First-principles data

Within r²SCAN, WSnTe4 in P-6m2, #187 (remark: doubtful: it includes the strain energy of another functional's geometry) is found to have an energy of formation of 0.05 eV per atom.
Within PBE+U, Sr3Fe2MoO9 in C2/m is found to have an energy of formation of -2.54 eV per atom.
LaScAlN3 in P3m1, #156 was studied in PBEsol, where its energy of formation equals -1.35 eV per atom.
AgAlTe2 (silver aluminum ditelluride) in Amm2, #38 was studied in AM05 (remark: doubtful: it includes the strain energy of another functional's geometry), where its energy of formation equals -0.08 eV per atom.
Within revPBE, Zr5TiN6 in Pmmm (remark: doubtful: it includes the strain energy of another functional's geometry) is found to have an energy of formation of -1.76 eV per atom.
Within MACE-MPA-0 (machine-learned potential), β-NiGa is found to have an energy of formation of -0.37 eV per atom. When it is measured, the formation enthalpy is -89.81 kJ/mol (powder, 298 K, direct synthesis calorimetry).
EuTlSSe in R3m, #160 was studied in PBE, where its energy of formation equals -1.23 eV per atom.
Nb2MoCo9 in P6_3mc, #186 was studied in PBE, where its energy of formation equals -0.05 eV per atom.
Ca2CoSi2O7 in P-421m was studied in PBE+U, where its energy of formation equals -3.08 eV per atom.
Ga3As2Sb in Imm2, #44 was studied in rev-vdW-DF2, where its energy of formation equals -0.23 eV per atom.
Within rSCAN, TaSbSe5 in I4mm, #107 (remark: doubtful: it includes the strain energy of another functional's geometry) is found to have an energy of formation of 0.02 eV per atom.
Within SevenNet-0 (machine-learned potential), Ta2GaAl in Pmmm (remark: doubtful: it relaxed to a cell whose proportions differ from the given one's by over 8%) is found to have an energy of formation of -0.25 eV per atom.
Within SCAN, alpha-pentatantalum trisilicide in I4/mcm, #140 (remark: doubtful: it includes the strain energy of another functional's geometry) is found to have an energy of formation of -0.57 eV per atom. As measured, it has a formation enthalpy of -76 kcal/mol (298 K).
Within PBEsol, AuSn2Sb2 in Aea2, #41 is found to have an energy of formation of -0.02 eV per atom.
Within PBEsol, FeNiHgPb in P4mm, #99 is found to have an energy of formation of 0.40 eV per atom.
Within PBEsol, Sn3C2Ge in P3m1, #156 is found to have an energy of formation of 0.66 eV per atom.